Compound & Space group & Case & Functional & Remark & Result & experiment \\
\hline
tetragonal AsPd₅Si & P4/mmm & - & r2SCAN & - & compression modulus 174 GPa & - \\
orthorhombic AlAu₂Y₂ & Cmmm & - & r2SCAN & without LO-TO splitting & highest phonon wavenumber at q = 0 (without LO–TO splitting) 286 cm⁻¹ & - \\
HfGeO4 & I41/amd & - & MACE-MPA-0 (machine-learned potential) & - & V/N 12 Å³/atom & HfGeO4 (I41/a): volume 10.34 Å³/atom (diffraction) \\
tetragonal Ba₂NRuZn & P4/mmm & - & HISS+SOC & without LO-TO splitting & highest phonon wavenumber at q = 0 (without LO–TO splitting) 636 cm⁻¹ & - \\
Ca3Sn2O7 & Cmmm & - & HSE06 & - & computed min. direct gap 3.803 eV & - \\
rhombohedral Ag₂MgSr & R3̄m & - & HISS & - & V/N 27 Å³/atom & - \\
WAs2 & P63/mmc & - & HSE06 & - & E_f 0.0 eV atom⁻¹ & - \\
RaSrBr4 & R-3m & +1% biaxial strain in the (0001) plane & M08-SO & - & computed min. direct gap 6.654 eV & - \\
Mg2LaAs2 & P-3m1 & - & BLYP & - & lowest zone-centre optic mode frequency (negative when imaginary) 109.3 cm⁻¹ & - \\
rhombohedral aluminum(III) oxide & R3m & (0001) in-plane biaxial strain of +3%, no out-of-plane cell relaxation & HSE06 & - & computed band-gap energy 5.4 eV & unstrained Al2O3 (phase not stated): band gap 8.8 eV \\
orthorhombic Ca₂Ga₄Sr & Immm & (001) in-plane biaxial strain of +3.6%, no out-of-plane cell relaxation & HSE06 & - & computed band-gap energy 0.0 eV & - \\
InGaSTe & P-3m1 & - & HSE06+D3(BJ) & - & V/N 27 Å³/atom & - \\
tetragonal Pd₂PtSi₂ & P4/mbm & - & r2SCAN+rVV10 & - & density of states within about 0.2 eV of the Fermi energy 0.165 states/eV per atom & - \\
tetragonal AlCuSe₄Sn & I4̄ & - & DD-RSH-CAM & - & computed min. direct gap 1.941 eV & - \\
monoclinic InN₃Sc₂ & C2/c & - & r2SCAN & - & V/N 12 Å³/atom & - \\
triclinic Al₂BeSeTe₃ & P1 & -1.5% [100] uniaxial strain & LDA & - & strain energy E_s 0.801 meV/atom; uniaxial stress σ (positive in tension) -0.628 GPa & - \\